Calculated properties

When a Na_{i} center in BaTi5O11 (space group P2_1/c) is calculated with the study of a defect (r2SCAN, against HSE06's band edges, with one trapped carrier's self-interaction removed), the defect formation energy at mid-gap under the most favorable growth conditions is -1.11 eV and the formation energy of the interstitial with the Fermi level at midgap, referenced to the pure element is -2.55 eV. When NaBiTe2 (space group R-3m) is calculated with HSE06+D3, the computed E_g (direct) is 1.84 eV, the computed E_g (with SOC) is 0.76 eV, the mass per unit volume is 6.71 g/cm^3 and the energy above the convex hull of competing phases is -51 meV per atom. We ran r2SCAN+rVV10 on ordered ZnSe0.8S0.2 (space group I-4) and found that its mean atomic volume is 21.8 Å3/atom. In the lab, ZrO2 (Fm-3m) shows a density of 5.89 g/cm³ (cubic, single crystal, synthetic gem cubic zirconia). In the lab, ZrO2 (monoclinic, P21/c) shows a smallest direct gap of 5.3 eV (electron energy loss spectroscopy). When cubic ZrO2 (space group Fm-3m) is calculated with HSE06, the computed E_g (direct) is 5.43 eV, the mass per unit volume is 6.28 g/cm^3 and the energy above the convex hull of competing phases is 58 meV per atom.